DFT results

Crystal	Space group	System	Functional	Volume per atom [Å³/atom]	experimental value
Pb3Sn2ZnS6	P4mm, #99	pressure: 1.5 GPa	r2SCAN meta-GGA	24.2	-
SnIn2Se4	I-4m2, #119	-	DFT (PBE)	27.6	-
AgAuSe	Cmcm, #63	-	SevenNet-0 (machine-learned potential)	23.7	-
ordered Ba0.5Sr0.5TiO3	Fm-3m, #225	+3% equibiaxial strain in (001)	DFT (PBE)	13.2	-
Mn3Pd	P-6m2, #187	-	PET-OMat-S (machine-learned potential)	12.3	-
MgCuPI	P4/mmm, #123	-	PET-OMat-S (machine-learned potential)	20.8	-
ordered Hf0.5Zr0.5	P-6m2, #187	pressure: 3 GPa	rev-vdW-DF2	22.0	-
WTaSe3Te	P3m1, #156	under uniaxial strain of -0.8% in the [11-20] direction	DFT-LDA	21.1	-
Sc2Ge2S5	P-3m1, #164	-	rev-vdW-DF2	20.7	-
CsYCdSe3	Cmcm, #63	-	DFT-LDA	28.7	volume = 30.91 Å³/atom (153 K, diffraction)
LaLuO3	P21/m	-	DFT (PBEsol)	14.2	-
Hg3STe2	P3m1, #156	under uniaxial strain of -0.75% in the [0001] direction	PBE+D3	32.3	-